First-principles data

At the r²SCAN level, lonsdaleite (C) [P6<sub>3</sub>/mmc] shows an atomic volume of 6 Å³ per atom. Experiment gives it a volume of 5.56 Å³/atom (diffraction).

According to GGA-PBEsol, Ca<sub>3</sub>Pd<sub>2</sub>Au [P4/mmm] has a lowest Γ-point phonon frequency excluding acoustic modes (imaginary reported as negative) of 57.06 cm^-1.

At the GGA-PBEsol level, Cu3In [Pm-3m] (on the lattice of Cu3Al) shows a density of states N(E) averaged over approximately E<sub>F</sub> ± 0.2 eV of 0.260 states/eV per atom, a Fermi-surface average of v<sub>F</sub> of 12.10 10⁵ m/s, a direction-averaged Drude plasma frequency of 9.343 eV and a (ρλ)_avg over directions of 7.002 10⁻¹⁶ Ω m².

At the r²SCAN level, Zr<sub>2</sub>Cu<sub>3</sub> [P4/nmm] shows a D<sub>calc</sub> of 7.702 g/cm³, an average nearest-neighbor distance ⟨d<sub>NN</sub>⟩ of 2.665 angstrom, an a of 3.288 angstrom and an avg. 1NN shell distance (Cu site) of 2.822 angstrom.